## rhombohedral silver sulfide bromide (R3, rhombohedral)
DFT (PBEsol) results
lowest optical phonon at the zone centre (negative if imaginary): 54.94 cm⁻¹

## quartz-type boron phosphate
DFT (PBEsol) results
lowest optical phonon at the zone centre (negative if imaginary): 87.49 cm⁻¹
mean electronic relative permittivity: 2.824
long-wavelength refractive index (mean over directions): 1.681
birefringence (extraordinary less ordinary index): 0.017
measured: refractive index 1.642 (quartz type, at 589 nm, mean index); BPO4 (I-4): size of the birefringence 0.0056 (at 589 nm); BPO4 (tetragonal I-4): electronic permittivity 2.7 (single crystal, in the basal plane, 300 K, FTIR reflectivity)

## tetragonal Al₃Sb₂Bi (I4̄m2, tetragonal)
DFT (PBE) results
lowest optical phonon at the zone centre (negative if imaginary): 48.67 cm⁻¹

## trigonal YGaSb₂ (P3m1, trigonal)
DFT (PBE) results
lowest optical phonon at the zone centre (negative if imaginary): 20.60 cm⁻¹

## trigonal titanium disulfide (P3̄m1, trigonal), ε_biax = +1% in the (0001) plane
PBE+D3(BJ) results
lowest optical phonon at the zone centre (negative if imaginary): 155.3 cm⁻¹

## monoclinic HfGeSi₂O₈ (Pm, monoclinic)
DFT (PBEsol) results
lowest optical phonon at the zone centre (negative if imaginary): 122.5 cm⁻¹

## orthorhombic SnGeS₂ (Pmn2₁, orthorhombic), pressurized to 2 GPa
rVV10 results
lowest optical phonon at the zone centre (negative if imaginary): 45.76 cm⁻¹

## omega-phase titanium, biaxially strained by +1.6% in the (112̄0) plane, cell otherwise fixed
EAM (force field) results
lowest optical phonon at the zone centre (negative if imaginary): -77.99 cm⁻¹

## tetragonal CdBaAsF (P4/nmm, tetragonal), same cell size and shape as BaCdPF
DFT (PBEsol) results
lowest optical phonon at the zone centre (negative if imaginary): 66.43 cm⁻¹

## Li3CaMnP3 (R-3)
PET-OMat-S (machine-learned potential) results
lowest optical phonon at the zone centre (negative if imaginary): 118.0 cm⁻¹

## InGaSe2, sheet
PET-OMat-S+D3(BJ) (machine-learned potential) results
lowest optical phonon at the zone centre (negative if imaginary): 41.96 cm⁻¹

## α-lithium aluminate, ε_biax = -0.5% in the (0001) plane
WC results
lowest optical phonon at the zone centre (negative if imaginary): 276.1 cm⁻¹

## Ag2TaNbO6 (P4/mmm), on the lattice of K2TaNbO6
SevenNet-0 (machine-learned potential) results
lowest optical phonon at the zone centre (negative if imaginary): -184.6 cm⁻¹

## PbFCl-type CaFCl
r2SCAN+D3(BJ) results
lowest optical phonon at the zone centre (negative if imaginary): 151.0 cm⁻¹
mean electronic relative permittivity: 2.915
long-wavelength refractive index (mean over directions): 1.707
birefringence (extraordinary less ordinary index): -0.029
measured: refractive index 1.668 (rorisite, at 589 nm, in the basal plane)

## trigonal barium disilicide, +4.5% shear deformation between [112̄0] and [0001]
PBE+D3 results
lowest optical phonon at the zone centre (negative if imaginary): 119.6 cm⁻¹

## FeB-type titanium monosilicide, under uniaxial strain of +3% in the [010] direction
MACE-MPA-0 (machine-learned potential) results
lowest optical phonon at the zone centre (negative if imaginary): 143.7 cm⁻¹